First-principles data

C3H5N9 (space group P-1), biaxially strained by -1.5% in the (001) plane by HSE06+D3 => lattice constant a 4.814 Å, lattice constant b 5.792 Å, lattice constant c 12.30 Å, density 1.686 g/cm³, mean distance to the nearest neighbour 1.186 Å, shortest distance from N to its first shell of neighbours 1.018 Å
CuInSn (space group P4mm), at 1 GPa by DFT-PBEsol => lattice constant a 3.165 Å, lattice constant c 11.95 Å, density 8.240 g/cm³, mean distance to the nearest neighbour 2.870 Å, shortest distance from Cu to its first shell of neighbours 2.788 Å, longest distance from Cu to its first shell of neighbours 3.593 Å
MgGeS2 (space group P4/mmm) by DFT-r2SCAN => lattice constant a 3.748 Å, lattice constant c 5.293 Å, density 3.598 g/cm³, mean distance to the nearest neighbour 2.646 Å
Cs2NaZnF6 (space group Fm-3m), -0.5% biaxial strain in the (111) plane by DFT-r2SCAN => lattice constant a 8.682 Å, density 4.753 g/cm³, mean distance to the nearest neighbour 2.227 Å, shortest distance from F to its first shell of neighbours 1.965 Å, longest distance from F to its first shell of neighbours 1.965 Å, strain normal to the (111) plane 0.360 %
CrFePt2 (space group Pmm2) by DFT-PBEsol (remark: not the ground state; doubtful) => lattice constant a 2.650 Å, lattice constant b 4.265 Å, lattice constant c 4.662 Å, density 15.69 g/cm³, mean distance to the nearest neighbour 2.605 Å
LiMnO4 (space group Cmcm) by DFT-HSE06 => lattice constant a 5.478 Å, lattice constant b 8.390 Å, lattice constant c 6.519 Å, density 2.791 g/cm³, mean distance to the nearest neighbour 1.666 Å; vs experimental value: a = 5.514, b = 8.398, c = 6.359 Å (diffraction, on the paper's own axes)
ordered MoSe0.25Te1.75 (space group Pm) by r2SCAN+rVV10 => lattice constant a 6.087 Å, lattice constant b 3.515 Å, lattice constant c 14.12 Å, density 7.455 g/cm³, mean distance to the nearest neighbour 2.677 Å, β of the conventional cell 90.05 °
ordered Cd0.2Zn0.8O (space group I4/mmm), biaxially strained by -2% in the (001) plane by DFT-HSE06 => lattice constant a 3.062 Å, lattice constant c 22.31 Å, density 7.208 g/cm³, mean distance to the nearest neighbour 2.124 Å, shortest distance from Zn to its first shell of neighbours 2.108 Å, longest distance from Zn to its first shell of neighbours 2.394 Å